Calculated properties

Crystal & Space group & System & Theory & Cell volume per atom [Å^3/atom] & measured \\
\hline
Na2PdH2 & I4/mmm & - & PBE & 15 & - \\
NaInSe2 & R-3m & - & PBE & 25 & volume 23.79 Å³/atom (diffraction) \\
AuAgCd2 & Fm-3m & - & r2SCAN+rVV10 & 19 & volume 18.35 Å³/atom (diffraction) \\
delafossite copper aluminum oxide & R-3m & uniaxial strain ε = -0.75% along [11-20] & PBEsol & 10 & unstrained CuAlO2 (R-3m): volume 10.04 Å³/atom (diffraction) \\
4H-Ag & P63/mmc & - & optB86b-vdW & 17 & volume 18.04 Å³/atom (diffraction) \\
BaSrPd4As4 & Cmmm & - & PET-OMat-S (machine-learned potential) & 21 & - \\
B2NAs & P-4m2 & +2% biaxial strain in the (100) plane & PBE+D3(BJ) & 10 & - \\
LiPt7 & Fm-3m & - & AM05 & 14 & volume 14.41 Å³/atom (diffraction) \\
KYTe2 & R-3m & - & PBEsol & 34 & - \\
Ga2InP3 & P3m1 & - & r2SCAN & 22 & - \\
SnGe & F-43m & +3% biaxial strain in the (001) plane & GFN1-xTB (tight binding) & 29 & - \\
cubic antiperovskite K3OI & - & under 6 GPa pressure & PET-OMAD-S (machine-learned potential) & 24 & K3OI (Pm-3m) at ambient pressure: volume 29.49 Å³/atom (diffraction) \\
kotulskite (palladium monotelluride) & P6_3/mmc & uniaxial strain ε = -3.6% along [0001] & optB88-vdW & 23 & unstrained PdTe (P63/mmc): volume 21.17 Å³/atom (diffraction) \\
fcc iridium & - & uniaxial strain ε = +2.4% along [001] & MEAM (force field) & 14 & unstrained Ir (Fm-3m): volume 14.15 Å³/atom (diffraction) \\
rock-salt barium selenide & Fm-3m & - & MS2 & 36 & volume 35.94 Å³/atom (diffraction) \\
zinc-blende BeSe & F-43m & at 6 GPa & GFN1-xTB (tight binding) & 16 & - \\
ceria (CeO2) & Fm-3m & - & r2SCAN & 13 & volume 13.19 Å³/atom (295 K, diffraction) \\
NaLi2Sb & Fm-3m & under 2.5 GPa pressure & PBEsol & 18 & - \\
MgZnTe2 & P-4m2 & under biaxial strain of -1.5% in the (001) plane & PBE & 31 & - \\
3C-SiC & F-43m & -1% uniaxial strain along [001] & Tersoff (force field) & 10 & unstrained SiC (F-43m): volume 10.35 Å³/atom (diffraction) \\
Ga3Pt & Pm-3n & - & LDA & 15 & - \\
BeZn2S2Se & P3m1 & - & PBEsol & 19 & - \\
hcp scandium & P6_3/mmc & - & PET-OMat-S (machine-learned potential) & 25 & volume 24.81 Å³/atom (diffraction) \\
Ta3Ru2Al & P4/mmm & - & PET-OMat-S (machine-learned potential) & 16 & - \\